Simulation summary

HSE06+D3(BJ) gives monoclinic GeH₃BCl₅AsSi (P2₁/m) (1 GPa) a computed smallest direct gap of 3.554 eV.
HSE06+D3(BJ) predicts that triclinic C₄₆H₂₆Br₆N₈O₁₂ (P-1) (2 GPa) has a computed smallest direct gap of 2.199 eV.
SCAN0 predicts that orthorhombic ordered Cs₀.₅K₀.₅NbO₃ (Amm2) has a computed smallest direct gap of 6.021 eV.
LDA gives rock-salt CaO (Fm-3m) (+2.4% uniaxial strain along [110], other dimensions held) a computed smallest direct gap of 3.803 eV. As measured, unstrained CaO (NaCl type, Fm-3m) has a smallest direct gap of 6.88 eV (single crystal, 2 K, direct gap at X point).
PBEsol+D3(BJ) gives triclinic C₁₆H₂₀S₂ (P-1) (1 GPa) a computed smallest direct gap of 2.361 eV.
DD-RSH-CAM gives triclinic C₇H₁₆F₃NO₃S (P-1) (1 GPa) a computed smallest direct gap of 11.58 eV.
HSE06+D3(BJ) gives C10H8 (P21/c) (at 0.5 GPa) a computed smallest direct gap of 4.001 eV. As measured, C10H8 (P21/c) at ambient pressure has a band gap of 5.0 eV (lower end of the quoted range of measured gaps).
HSE12 gives orthorhombic dipotassium trisulfide (K₂S₃) (Cmc2₁) (+2.4% [100] uniaxial strain, lateral dimensions fixed) a computed smallest direct gap of 2.822 eV.
LDA gives monoclinic GaAl₄B₃As₈ (Cm) (in the unit cell of GaAl₄B₃P₈) a computed smallest direct gap of 0.481 eV.
HSE06 predicts that monoclinic LiAs₃O₈ (C2/m) has a computed smallest direct gap of 3.172 eV.
PBEsol predicts that orthorhombic Ba₂SnWS₆ (Pmn2₁) has a computed smallest direct gap of 0.268 eV.
TM gives hexagonal ordered Rb₀.₅Cs₀.₅ScS₂ (P-6m2) a computed smallest direct gap of 2.608 eV.